DFT results

Formula  Space group  System  Method  Remark  Calculated energy gap [eV]  measured
SrAg2Se2  #164  -  DFT-HSE06  -  1.49  -
Sr3Cu2O5  #71  -  DFT (LDA)  -  0.00  -
YCuTe2  #8  -  DFT-HSE06  -  1.27  YCuTe2 (low-temperature trigonal, P-3m1): band gap 0.6 eV (ceramic)
Pd4Au  #71  -  DFT-r2SCAN  -  0.00  -
face-centered cubic gold  -  uniaxially strained by -0.75% along [111]  WC  -  0.00  unstrained Au (Fm-3m): band gap 0 eV (a metal, no gap)
Hf2PtS4Te2  #8  -  r2SCAN+D3(BJ)  doubtful: the gap is so narrow that the bands may be crossed or inverted  0.03  -
Na2BrI  R-3m  -  DFT-HSE06  -  4.34  -
TlBr2I  P63/mmc  -  AM05  -  1.80  -
GaBNAs  #187  (0001)-plane biaxial strain: +1%, cell clamped out of plane  GW (G0W0 from r2SCAN)  -  0.41  -
Al4PAs2Sb  P-42m  +1.2% uniaxial strain along [110]  DFT-r2SCAN  -  0.92  -
BiSb3STe5  #6  uniaxial strain ∥ [001]: +2.4%, transverse dimensions constant  HISS+SOC  -  0.22  -
MgIn2GeO6  #148  cell parameters taken from MgLa2GeO6  DFT-HSE06  -  3.17  -